| Compound | Symmetry | Theory | Result | expt. |
|---|---|---|---|---|
| LuCuSe2 | I-42d | r²SCAN | calculated band-gap energy 1.62 eV | - |
| NaTlRe2O8 | I-4 | DD-r2SCANH with spin-orbit coupling | smallest vertical gap relative to the band gap E_g, both from DD-r2SCANH 0.26 eV | - |
| Cs2PaUO6 | Fm-3m | HSE | largest local moment 0.91 μ_B; saturation magnetization 0.07 T; E(lowest non-FM order) − E(FM) 0.0 meV per magnetic atom | - |
| TiCrH4 | I4_1/amd | r²SCAN | D_calc 4.19 g cm⁻³; energy relative to the most stable decomposition products 6 meV per atom; cohesive energy 3.19 eV/atom; DOS at E_F 0.27 per eV per atom | - |
| NaLiTe | Pnma | r²SCAN | D_calc 3.56 g cm⁻³; energy relative to the most stable decomposition products -15 meV per atom; cohesive energy 2.82 eV/atom | - |
| Ho3Ta2B10 | P6/mmm | GGA-PBE | cell volume per atom 10.6 Å^3/atom | - |
| MnScN2 | I4_1/amd | r²SCAN | cell volume per atom 10.4 Å^3/atom | - |
| Li2MgSb | Fm-3m | GGA-PBE | magnetic moment 0.00 μ_B/atom | - |
| Cs2AgCuF6 | I4/mmm | r²SCAN | cell volume per atom 16.3 Å^3/atom | - |
| La8Ni2Sb5 | I-4 | r²SCAN | cell volume per atom 30.8 Å^3/atom | - |
| Er3Au3Sb4 | I-43d | r²SCAN | D_calc 11.03 g cm⁻³; energy relative to the most stable decomposition products -41 meV per atom | - |
| K3YIr2O9 | P-3m1 | HSE | calculated band-gap energy 1.68 eV | - |
| LiH4BO4 | C2 | r2SCAN+rVV10 | cell volume per atom 7.3 Å^3/atom | LiH4BO4 (Pbca): volume = 7.76 Å³/atom (120 K, diffraction) |
| TmHfPd4Sn2 | R-3m | GGA-PBE | formation energy per atom -0.80 eV/atom | - |
| Cs5AuAs2 | R-3m | HSE | calculated band-gap energy 1.39 eV | - |
| InSnS2 | R-3m | r²SCAN | D_calc 5.29 g cm⁻³; energy relative to the most stable decomposition products 172 meV per atom; cohesive energy 3.33 eV/atom; DOS at E_F 0.46 per eV per atom | - |